tetragonal TiIr₂In in I4/mmm, tetragonal, substitutional Hf impurity at the Ti site (Hf_Ti), dopant: Hf, 20% by r²SCAN → unit cell dimension a 4.223 Å, c-axis length 7.141 Å, average distance from the impurity site to the 12 nearest atoms 2.867 Å, per-atom volume change ΔV/V_0 1.519 %
SbSeCl in P63mc by HSE06+D3 → unit cell dimension a 3.975 Å, c-axis length 12.58 Å, density 4.556 g cm⁻³, average nearest-neighbor distance 2.791 Å, average interlayer spacing 6.290 Å
two-layer pseudowollastonite (CaSiO₃), substitutional Bi impurity at the Si site (Bi_Si) (site 1 of 2), 1 in every 6 substituted by r²SCAN → unit cell dimension a 11.85 Å, b-axis lattice constant 6.803 Å, c-axis length 10.87 Å, average distance from the impurity site to the 4 nearest atoms 2.076 Å, per-atom volume change ΔV/V_0 3.576 %
orthorhombic TaWSe₃Te in Imm2, orthorhombic by r2SCAN+rVV10 → unit cell dimension a 3.434 Å, b-axis lattice constant 26.84 Å, c-axis length 5.940 Å
tetragonal LaHf₂Ir₂ in I4/mmm, tetragonal, substitutional Pt impurity at the Ir site (Pt_Ir), dopant: Pt, 10% by r²SCAN → unit cell dimension a 4.522 Å, c-axis length 10.99 Å, average distance from the impurity site to the 5 nearest atoms 2.692 Å, per-atom volume change ΔV/V_0 0.258 %
tetragonal NbPd₁₂Al₃ in P4/mmm, tetragonal, substitutional Zn impurity at the Pd site (Zn_Pd) (site 2 of 5), dopant: Zn, 8.33% by r²SCAN → unit cell dimension a 3.946 Å, c-axis length 14.99 Å, average distance from the impurity site to the 12 nearest atoms 2.670 Å, per-atom volume change ΔV/V_0 -1.079 %
tetragonal MoCo₃ in I4/mmm, tetragonal by r²SCAN → unit cell dimension a 3.597 Å, c-axis length 7.093 Å
monoclinic CuSi₂P₃ in Cc, monoclinic, substitutional As impurity at the P site (As_P) (site 2 of 3), 1 in every 18 substituted by r²SCAN → unit cell dimension a 6.398 Å, b-axis lattice constant 11.13 Å, c-axis length 6.404 Å, average distance from the impurity site to the 4 nearest atoms 2.368 Å, per-atom volume change ΔV/V_0 0.755 %
rhombohedral MgLaSc₂Pd₄ in R-3m, rhombohedral, substitutional Ti impurity at the Sc site (Ti_Sc), 1 in every 8 substituted by r²SCAN → unit cell dimension a 4.535 Å, c-axis length 26.52 Å, average distance from the impurity site to the 7 nearest atoms 2.674 Å, per-atom volume change ΔV/V_0 -0.670 %
lonsdaleite Ge by r²SCAN → unit cell dimension a 3.995 Å, c-axis length 6.601 Å [experimental value: Ge (P63/mmc): a = 3.986, c = 6.577 Å (nanostructure, synchrotron X-ray diffraction)]
413 MAX phase Ti₄AlN₃, substitutional B impurity at the N site (B_N) (site 2 of 2), dopant: B, 4.17% by r²SCAN → unit cell dimension a 2.989 Å, c-axis length 23.40 Å, average distance from the impurity site to the 6 nearest atoms 2.120 Å, per-atom volume change ΔV/V_0 0.552 %
monoclinic Y₅Ge₂O₁₂ in C2/m, monoclinic by r²SCAN → unit cell dimension a 12.23 Å, b-axis lattice constant 5.726 Å, c-axis length 7.202 Å
trigonal Ga₆N₄PAs in P3m1, trigonal by r²SCAN → unit cell dimension a 3.421 Å, c-axis length 17.05 Å
trigonal Ca₃Au₂Zn₂Sb₄ in P-3m1, trigonal, substitutional Mg impurity at the Ca site (Mg_Ca) (12-fold site), 1 in every 9 substituted by r²SCAN → unit cell dimension a 4.576 Å, c-axis length 15.50 Å, average distance from the impurity site to the 12 nearest atoms 3.374 Å, per-atom volume change ΔV/V_0 -0.804 %
rhombohedral Ru₈PbB₉ in R3m, rhombohedral, dopants on mutually distant sites by r²SCAN → unit cell dimension a 8.904 Å, c-axis length 16.90 Å, minimum distance between the two lead atoms 5.141 Å
AlB2-type TiB₂, substitutional Lu impurity at the Ti site (Lu_Ti), 1 in every 8 substituted by r²SCAN → unit cell dimension a 3.051 Å, c-axis length 3.293 Å, average distance from the impurity site to the 12 nearest atoms 2.455 Å, per-atom volume change ΔV/V_0 3.626 %
Sr5Ca in Pmmn by r²SCAN → unit cell dimension a 6.138 Å, b-axis lattice constant 12.38 Å, c-axis length 8.654 Å
hexagonal BaTiO3 in P63/mmc, Br substituting for O (site 1 of 2), 1 in 18 by r²SCAN → unit cell dimension a 5.800 Å, c-axis length 14.33 Å, average distance from the impurity site to the 2 nearest atoms 2.777 Å, per-atom volume change ΔV/V_0 5.438 %
TiPdP, (001) film, about 11 Å thick (on the ordered crystal's own axes) by GGA-PBEsol → unit cell dimension a 3.687 Å, b-axis lattice constant 6.233 Å, average nearest-neighbor distance 2.433 Å, separation of the outermost nuclei along the surface normal 9.436 Å
tetragonal Ta₃S₂ in I4/mmm, tetragonal, substitutional Hf impurity at the Ta site (Hf_Ta) (10-fold site), 1 in every 15 substituted by r2SCAN+D3(BJ) → unit cell dimension a 3.315 Å, c-axis length 14.92 Å, average distance from the impurity site to the 10 nearest atoms 2.863 Å, per-atom volume change ΔV/V_0 -3.285 %
monoclinic BaWO₄ in C2/c, monoclinic, substitutional S impurity at the O site (S_O), 1 in every 16 substituted by HSE → unit cell dimension a 5.719 Å, c-axis length 13.08 Å, ⟨d_NN⟩ at the dopant site 2.191 Å, per-atom volume change ΔV/V_0 4.939 %
monoclinic Cu₈Al₃ in C2/m, monoclinic, substitutional Pb impurity at the Al site (Pb_Al) (next to 1 Al and 11 Cu), dopant: Pb, 11.1% by r²SCAN → unit cell dimension a 8.420 Å, b-axis lattice constant 3.510 Å, c-axis length 9.623 Å, average distance from the impurity site to the 12 nearest atoms 2.721 Å, per-atom volume change ΔV/V_0 3.073 %
monoclinic Zr₃Cu₄Si₄ in C2/m, monoclinic, substitutional Hf impurity at the Zr site (Hf_Zr) (12-fold site), 1 in every 9 substituted by r²SCAN → unit cell dimension a 7.477 Å, b-axis lattice constant 13.05 Å, c-axis length 3.924 Å, average distance from the impurity site to the 12 nearest atoms 2.843 Å, per-atom volume change ΔV/V_0 -0.264 %
cubic ScPtNiSn in F-43m, cubic by r²SCAN → unit cell dimension a 6.409 Å, density 10.53 g cm⁻³, average nearest-neighbor distance 2.775 Å, min. internuclear distance 2.775 Å